{"compound": "ε-iron monosilicide", "space_group": "P213", "method": "PBEsol", "compression modulus [GPa]": 238, "experiment": "bulk modulus 168 GPa (B20 cubic, 300 K, high-pressure powder XRD)"}
{"compound": "Ba2TiPbO6", "space_group": "Amm2", "method": "SevenNet-0 (machine-learned potential)", "compression modulus [GPa]": 87}